Computed values

When orthorhombic rubidium metaphosphate (space group Pnma) is calculated with HSE06+D3, the theoretical minimum vertical gap between the valence and conduction bands is 6.85 eV, the ρ is 3.20 g/cm^3 and the ΔE vs. competing phases is 17 meV atom⁻¹.
When monoclinic Cd₂PSb₃Sn₂ (space group C2) is calculated with HSEsol, the theoretical minimum vertical gap between the valence and conduction bands is 0.38 eV, the theoretical band gap in the presence of spin-orbit coupling is 0.23 eV, the ρ is 5.72 g/cm^3 and the ΔE vs. competing phases is 18 meV atom⁻¹.
When melilite-type strontium zinc silicate is calculated with r²SCAN0, the theoretical minimum vertical gap between the valence and conduction bands is 7.36 eV, the ρ is 4.15 g/cm^3 and the ΔE vs. competing phases is -26 meV atom⁻¹.
When orthorhombic barium metaniobate (space group Pmma) is calculated with hybrid DFT (HSE06), the theoretical minimum vertical gap between the valence and conduction bands is 3.95 eV, the theoretical band gap in the presence of spin-orbit coupling is 3.31 eV, the ρ is 5.53 g/cm^3 and the ΔE vs. competing phases is 35 meV atom⁻¹. When BaNb2O6 (phase not stated) is measured, the density is 5.44 g/cm³. When BaNb2O6 (C2221) is measured, the band gap is 3.77 eV (powder, diffuse reflectance).
We ran hybrid DFT (HSE06) on HgIn4P4S (space group R3m) and found that its theoretical minimum vertical gap between the valence and conduction bands is 1.17 eV.
When monoclinic lead selenate is calculated with hybrid DFT (HSE06), the theoretical minimum vertical gap between the valence and conduction bands is 5.09 eV. Experiment gives it a band gap of 4.3 eV (powder, diffuse reflectance).
We ran hybrid DFT (HSE06) on double perovskite BiBr₆Cs₂Na and found that its theoretical minimum vertical gap between the valence and conduction bands is 4.10 eV.
When α-quartz-type gallium arsenate is calculated with hybrid DFT (HSE06), the theoretical minimum vertical gap between the valence and conduction bands is 5.49 eV.
We ran hybrid DFT (HSE06) on MgCrO4 (space group C2/m) and found that its theoretical minimum vertical gap between the valence and conduction bands is 3.94 eV, its ρ is 3.13 g/cm^3 and its ΔE vs. competing phases is 18 meV atom⁻¹.
We ran hybrid DFT (HSE06) on tetragonal copper cadmium germanium sulfide (space group I4̄2m) and found that its theoretical minimum vertical gap between the valence and conduction bands is 1.66 eV, its ρ is 4.54 g/cm^3 and its ΔE vs. competing phases is -18 meV atom⁻¹. When Cu2CdGeS4 (orthorhombic, Pmn21) is measured, the band gap is 2.05 eV and the density is 4.6067 g/cm³ (X-ray density).
We ran hybrid DFT (HSE06) on monoclinic scandium disilicate (space group P2₁/c) and found that its theoretical minimum vertical gap between the valence and conduction bands is 6.89 eV.
We ran hybrid DFT (HSE06) on CuIn3Se5 (space group C2221) and found that its theoretical minimum vertical gap between the valence and conduction bands is 0.84 eV and its theoretical band gap in the presence of spin-orbit coupling is 0.78 eV. As measured, CuIn3Se5 (phase not stated) has a band gap of 1.21 eV (298 K).
When tetragonal rubidium niobate (space group P4mm) is calculated with HSEsol, the theoretical minimum vertical gap between the valence and conduction bands is 4.14 eV, the theoretical band gap in the presence of spin-orbit coupling is 3.10 eV, the ρ is 4.74 g/cm^3 and the ΔE vs. competing phases is 29 meV atom⁻¹.
We ran hybrid DFT (HSE06) on monoclinic CuOSbSe₂Sr (space group P2₁/m) and found that its theoretical minimum vertical gap between the valence and conduction bands is 2.07 eV.
We ran hybrid DFT (HSE06) on triclinic Cu₂GeS₃TeZn (space group P1) and found that its theoretical minimum vertical gap between the valence and conduction bands is 1.52 eV.
When monoclinic O₁₀RaW₃ (space group P2₁/c) is calculated with r²SCANh, the theoretical minimum vertical gap between the valence and conduction bands is 4.17 eV, the theoretical band gap in the presence of spin-orbit coupling is 4.11 eV, the ρ is 7.71 g/cm^3 and the ΔE vs. competing phases is 6 meV atom⁻¹.
When ScAlCO (space group R-3m) is calculated with hybrid DFT (HSE06), the theoretical minimum vertical gap between the valence and conduction bands is 2.44 eV, the ρ is 3.59 g/cm^3 and the ΔE vs. competing phases is 12 meV atom⁻¹.
When orthorhombic ClLaO₄W (space group Pnma) is calculated with hybrid DFT (HSE06), the theoretical minimum vertical gap between the valence and conduction bands is 4.73 eV.
We ran DFT (r2SCAN) on tetragonal BaF₆Mg₂ (space group P4/mmm) and found that its theoretical minimum vertical gap between the valence and conduction bands is 8.19 eV.
We ran HSEsol on SrAu2S2 (space group I41/amd) and found that its theoretical minimum vertical gap between the valence and conduction bands is 2.32 eV, its ρ is 7.67 g/cm^3 and its ΔE vs. competing phases is -3 meV atom⁻¹.
We ran hybrid DFT (HSE06) on monoclinic Bi₂O₂Sr₂Te₃ (space group C2/m) and found that its theoretical minimum vertical gap between the valence and conduction bands is 1.64 eV.
We ran hybrid DFT (HSE06) on double perovskite DyO₆Sr₂Ta (remark: 4f levels left out) and found that its theoretical minimum vertical gap between the valence and conduction bands is 5.56 eV.
When orthorhombic Br₂GeSr₃ (space group Immm) is calculated with hybrid DFT (HSE06), the theoretical minimum vertical gap between the valence and conduction bands is 0.47 eV, the ρ is 3.96 g/cm^3 and the ΔE vs. competing phases is 9 meV atom⁻¹.
When monoclinic copper monofluorophosphate (space group P2₁/c) is calculated with r²SCAN+U, the theoretical minimum vertical gap between the valence and conduction bands is 2.65 eV.